First-principles data

In the lab, ZrGeTe4 (Cmc21) shows a = 3.979, b = 15.93, c = 10.996 Å (150 K, diffraction, on the paper's own axes). ZrGeTe4 in Cmc21, #36 was studied in DFT-PBE, where its a-axis lattice constant equals 4.027 Å, its unit-cell edge length b equals 17.236 Å and its cell parameter along the c axis equals 11.133 Å. In the lab, Mn5Si3 (P63/mcm) shows a = 6.912, c = 4.81 Å (hexagonal). Within DFT (LDA), hexagonal Mn5Si3 is found to have an a-axis lattice constant of 6.605 Å and a cell parameter along the c axis of 4.490 Å. As measured, Pd3Zr (P63/mmc) has a = 5.612, c = 9.232 Å (D0_24). D024 Pd3Zr was studied in DFT-PBEsol, where its a-axis lattice constant equals 5.603 Å and its cell parameter along the c axis equals 9.204 Å. Experimentally, Lu5Ge3 (P63/mcm) has a = 8.24, c = 6.17 Å (hexagonal). Lu5Ge3 in P63/mcm, #193 was studied in HSE06+D3, where its a-axis lattice constant equals 8.179 Å and its cell parameter along the c axis equals 6.097 Å. Experiment gives Mg2EuSb2 (P-3m1) a = 4.695, c = 7.724 Å (X-ray diffraction). Within DFT-HSE06, Mg2EuSb2 in P-3m1, #164 is found to have an a-axis lattice constant of 4.709 Å and a cell parameter along the c axis of 7.781 Å. Experiment gives GeS (Pnma) a = 10.494, b = 3.642, c = 4.305 Å (orthorhombic layered, single crystal, 300 K, single-crystal XRD, on the paper's own axes). Within optB86b-vdW, orthorhombic GeS in Pnma is found to have an a-axis lattice constant of 10.517 Å, a unit-cell edge length b of 3.676 Å and a cell parameter along the c axis of 4.284 Å. CaAlSiN3 in Cc was studied in HSE06+D3, where its a-axis lattice constant equals 9.765 Å, its unit-cell edge length b equals 5.599 Å, its cell parameter along the c axis equals 4.987 Å and its lattice parameter β equals 90.20 degrees. As measured, P4S3 (Pnma) has a = 10.456, b = 9.548, c = 13.625 Å (diffraction, on the paper's own axes). α-phosphorus sesquisulfide was studied in DFT-r2SCAN, where its a-axis lattice constant equals 10.727 Å, its unit-cell edge length b equals 9.840 Å and its cell parameter along the c axis equals 14.339 Å.